DFT results

With r²SCAN+rVV10, we obtain for Cr2Mn in Cmcm (-0.8% biaxial strain in the (010) plane) a volume of 11 Å³ per atom.
With HSE06, we obtain for LaMgGa2Al in I-4m2 (remark: without LO-TO splitting) a top optical phonon of 277 cm⁻¹.
With SevenNet-0 (machine-learned potential), we obtain for BaCuSn2Ge in I4mm an elastic constant C44 of 11.82 GPa, a highest zone-centre vibration of the computed cell of 171.2 cm⁻¹, an energy of mixing from BaCuSn3 and BaCuGe3 in the I4mm structure of -6.529 meV/atom, a Poisson's ratio (Hill average) of 0.386, a longitudinal speed of sound in a polycrystal of 3.142 km/s and a transverse speed of sound in a polycrystal of 1.353 km/s.
As measured, HgI (I4/mmm) has a band gap of 2.37 eV (at 300 K, by optical absorption, on a single crystal). With EV93, we obtain for HgI in I4/mmm a theoretical band gap of 2.0 eV.